Computed values

| Compound | Symmetry | Theory | Volume [Å³ per atom] | experimental value |
|---|---|---|---|---|
| (H2SO4)2(N3S4)(HSO4) | P1 | r2SCAN+D4 | 15.1 | - |
| Cr2 In2 O7 | I-4 | r2SCAN+U | 10.8 | - |
| La2Zr3SnSi3 | P21 | r2SCAN meta-GGA | 23.0 | - |
| rubidium indium selenide | I-4m2 | r2SCAN+rVV10 | 30.4 | RbInSe2 (C2/c): volume = 32.77 Å³/atom (diffraction) |
| Pt2TeCl2 | Imm2 | rev-vdW-DF2 | 22.8 | - |
| B1 Cr1 S3 | R-3c | DFT (PBE) | 16.1 | - |
| marcasite-type manganese diantimonide | Pnnm | DFT (PBE) | 22.2 | - |
| LiAg2SbS3 | Cc | r2SCAN+rVV10 | 21.3 | - |
| F6 Lu1 Tl1 | R-3 | r2SCAN meta-GGA | 16.9 | - |
| YTh2B6 | P6/mmm | r2SCAN meta-GGA | 13.1 | - |
| D03 Fe3Ga | Fm-3m | r2SCAN meta-GGA | 12.2 | Fe3Ga (Pm-3m): volume = 12.45 Å³/atom (diffraction) |
| LaVO3 | Imma | r2SCAN meta-GGA | 12.0 | LaVO3 (Pnma): volume = 12.08 Å³/atom (diffraction) |
| ordered Cs₀.₅Li₀.₅F | C2/c | DFT (PBE) | 18.7 | volume = 17.88 Å³/atom (diffraction) |
| As1 Cu1 Li2 | P6₃/mmc | r2SCAN meta-GGA | 15.5 | - |
| Fe1 La1 Sb3 | Pbcm | r2SCAN meta-GGA | 25.6 | - |
| Cu1 Ni1 Si2 Y1 | I-4m2 | r2SCAN meta-GGA | 15.2 | - |